DFT results

| formula | symmetry | case | experimental value | functional | volume [Å³/atom] |
|---|---|---|---|---|---|
| B2 IrAl | - | +1.5% isotropic strain within the (111) plane | - | LDA | 13.4 |
| CoNi4Al5 | P3m1 | at 2 GPa | - | PBEsol | 12.3 |
| C2 Ge6 Si7 Sn1 | R3m | -0.8% isotropic strain within the (0001) plane | - | PET-OMat-S (machine-learned potential) | 19.4 |
| C12H14N4O6Zn | P-1 | - | volume 10.34 Å³/atom (273 K, diffraction) | rVV10 | 9.4 |
| Mg1 Pb4 S1 Se4 | I4/m | P = 6 GPa | - | HSE06 | 24.8 |
| As3 Ga1 In7 Sb5 | P3m1 | - | - | MACE-MPA-0+D3(BJ) (machine-learned potential) | 31.8 |
| Ga1 Ni4 Sb1 Zr2 | P-3m1 | [1-100] axis strained uniaxially by -2% | - | HSE06 | 14.9 |
| Al2 Ga2 N5 Sc1 | I-4m2 | -1% isotropic strain within the (001) plane | - | PBEsol | 11.4 |
| ordered GaAs0.375Sb0.625 | P3m1 | - | - | SevenNet-0 (machine-learned potential) | 27.6 |
| K2ZnCl2Br2 | I4/mmm | - | - | PBEsol | 27.6 |
| Al4 Co10 Ni1 Pt1 | Imm2 | [100] axis strained uniaxially by -1.5% | - | EAM (force field) | 12.3 |
| MnCoPd2Ni2 | P2/m | +0.75% uniaxial strain along [010] | - | PBEsol | 12.3 |
| Nb2 Se1 | P4/nmm | -1% isotropic strain within the (001) plane | unstrained Nb2 Se1 (C2/m): volume 18.51 Å³/atom (diffraction) | rVV10 | 19.6 |
| In1 Se4 Zr2 | P2/m | - | - | PBEsol | 27.0 |
| Hf2InC MAX phase | P63/mmc | - | - | MACE-MPA-0 (machine-learned potential) | 17.7 |
| ZrTi3Co2Ni2Ge4 | Pm | at 4.5 GPa | - | r2SCAN | 13.8 |
| Ca3LaTe4 | Cmmm | - | - | PBEsol | 31.4 |
| C6H6In2Cl2Se4 | P-1 | P = 1 GPa | - | CHGNet 0.3.0+D3(BJ) (machine-learned potential) | 15.6 |
| Na2 O5 Sn2 | C2/m | - | - | MACE-MPA-0 (machine-learned potential) | 16.9 |
| In4Ga2N3As3 | P3m1 | - | - | r2SCAN | 19.9 |
| Al1 O6 Pb2 Ta1 | Fm-3m | - | - | PBEsol | 12.0 |
| PbZn3S3Te | R3m | - | - | r2SCAN | 24.3 |
| Ga2 Pb1 | I4/mmm | - | - | BEEF-vdW | 24.6 |
| SnTe3 | P4/nmm | started as P21/m | - | r²SCAN+rVV10 | 31.6 |